According to DFT (r2SCAN), a sheet of GeBi2Se2Te2 has an electron affinity of 4.81 eV.
At the PBE+D3 level, Cd2Zn6SeS5Te2 [Cmm2] (+2% biaxial strain in the (001) plane, other dimensions held) (remark: doubtful) shows a hole mass (harmonic mean over directions) of 0.271 m_e.
According to DFT (PBE), ZrSSe [R3m] has a volume of 25.4 Å³ per atom.
According to DFT (PBEsol), CuZr [No. 8] has a formation energy of -0.15 eV per atom.
At the DFT (PBEsol) level, Mg₄Ni₃ [No. 12] ((001) plane strained biaxially by -4.5%) shows a lattice constant a of 9.411 Å, a lattice constant b of 4.020 Å, a lattice constant c of 6.281 Å, a density of 4.207 g/cm³, a mean distance to the nearest neighbour of 2.488 Å and a shortest distance from Ni to its first shell of neighbours of 2.388 Å.
At the PBE+D3(BJ) level, Cd₄Hg₂SSe₅ [No. 156] ((11-20) plane strained biaxially by -0.8%) shows an energy relative to the unstrained cell of 0.767 meV/atom and a mean in-plane stress, positive in tension of -0.466 GPa.
In the lab, YSi2 (P6/mmm) shows a volume of 17.53 Å³/atom (diffraction). According to DFT-LDA, hexagonal yttrium disilicide has a volume of 18.1 Å³ per atom.
At the DFT (PBEsol) level, B2 CoAl [Pm-3m] (remark: without LO-TO splitting) shows a highest zone-center phonon frequency of 341 cm⁻¹.
According to DFT-LDA, wurtzite beryllium monoxide [No. 186] ((0001) plane strained biaxially by +0.5%) has an energy relative to the unstrained cell of 0.577 meV/atom and a mean in-plane stress, positive in tension of 2.756 GPa.
According to GW (G₀W₀@PBE), S₃Se₅W₄ [No. 6] (+1.2% [010]/[001] shear strain) has a calculated band gap of 1.13 eV.
At the PET-OMAD-S (machine-learned potential) level, HfO₈Ti₂Zr [No. 6] (+1% [001] uniaxial strain) shows an energy relative to the unstrained cell of 0.217 meV/atom and a uniaxial stress, positive in tension of 0.370 GPa.
According to DFT (PBE), Hf3Sn3N8 [R-3m] has a volume of 13.6 Å³ per atom.
According to DFT (r2SCAN), CrCuO₅S [No. 12] has a net magnetic moment of 0.38 μB per atom.
At the MACE-MPA-0 (machine-learned potential) level, PtNiGeSi [Pm] shows a formation energy of -0.48 eV per atom.
In experiments on WMoS2Se2 (alloy, P63/mmc), the optical gap is 1.74 eV (nanostructure, UV-Vis absorbance). At the DFT-LDA level, WMoS2Se2 [P-6m2] shows a calculated smallest direct gap of 1.246 eV.
According to DFT-LDA, InN₂Sc [No. 156] has a mean electronic relative permittivity of 6.899.
At the DFT (r2SCAN) level, Mn₂O₅Sr₂ [No. 55] ((010) plane strained biaxially by -1.5%) (remark: not the ground state) shows a net magnetic moment of 0.89 μB per atom.
At the rVV10 level, MoPtSe₄ [No. 10] (remark: not the ground state) shows a formation energy of -0.23 eV per atom.
According to DFT (PBE), tetragonal LaC2 [I4/mmm] (remark: without LO-TO splitting) has a highest zone-center phonon frequency of 1646 cm⁻¹.
According to DFT (r2SCAN), Ca₂O₈P₂Sr [No. 166] (+1.2% [0001] uniaxial strain) has a volume of 11.9 Å³ per atom.
According to DFT (PBE), LaO₆Y₃ [No. 6] has a bulk modulus of 126 GPa.
At the SevenNet-l3i5 (machine-learned potential) level, L10 FeNi [No. 123] ((100) plane strained biaxially by -1.5%) (remark: without LO-TO splitting) shows a highest zone-center phonon frequency of 250 cm⁻¹.
At the HSEsol level, O₈SiSnZn₄ [No. 216] (+2.4% [110]/[001] shear strain) shows a calculated smallest direct gap of 3.202 eV.
At the PBE+D3 level, AlAsGaSb [No. 156] shows a volume of 26.6 Å³ per atom.